Calculated properties

According to r2SCAN, trigonal K2TeO3 in P-3 has an E_form of -1.68 eV atom⁻¹.
At the PET-MAD-S 1.6+D3(BJ) (machine-learned potential) level, BiSbSTe2 in R3m shows an E_form of -0.27 eV atom⁻¹.
According to r2SCAN+D3(BJ)-ATM, monoclinic As2SSeBrCl in Pm has an E_form of -0.42 eV atom⁻¹.
At the SevenNet-l3i5 (machine-learned potential) level, a two-dimensional crystal of CrSiS3 (remark: not the ground state) shows an E_form of -0.66 eV atom⁻¹.
At the PBEsol level, orthorhombic GaAlNSb in P2221 shows an E_form of -0.11 eV atom⁻¹.
According to LDA, cubic Ti4CN3 in Pm-3m has an E_form of -1.96 eV atom⁻¹.
At the SevenNet-0+D3(BJ) (machine-learned potential) level, a two-dimensional crystal of monoclinic Bi2InSbS2Te4 in Pm (1 monolayer) shows an E_form of -0.26 eV atom⁻¹.
According to PET-OMat-S (machine-learned potential), monoclinic PtPd2NiSi4 in Pm has an E_form of -0.54 eV atom⁻¹.
At the PBE+D3(BJ) level, rhombohedral GaN in R-3m (remark: doubtful: it includes the strain energy of another functional's geometry) shows an E_form of -0.16 eV atom⁻¹. Measurements on GaN (P63mc) find a formation enthalpy of -160 kJ/mol (298 K, thermochemical tables).
At the r2SCAN level, orthorhombic InGaTe2 in I222 shows an E_form of -0.31 eV atom⁻¹.
At the LDA level, Ta2TiVO8 in Cm shows an E_form of -3.02 eV atom⁻¹.
At the PBEsol level, monoclinic Pd4Ni2SnGe2 in Pm shows an E_form of -0.48 eV atom⁻¹.
According to optB88-vdW, a two-dimensional crystal of monoclinic Bi2Sb2SeSTe4 in Cm (1 monolayer) (remark: doubtful: it includes the strain energy of another functional's geometry) has an E_form of -0.13 eV atom⁻¹.
At the AM05 level, monoclinic In6AlGaAs4Sb4 in Pm (remark: doubtful: it includes the strain energy of another functional's geometry) shows an E_form of -0.14 eV atom⁻¹.
At the PBE level, trigonal BeGeAs2 in P3m1 (remark: doubtful: it includes the strain energy of another functional's geometry) shows an E_form of -0.10 eV atom⁻¹.
According to r2SCAN, orthorhombic Cs4SnTe2S2 in Cmm2 (remark: doubtful: it includes the strain energy of another functional's geometry) has an E_form of -1.07 eV atom⁻¹.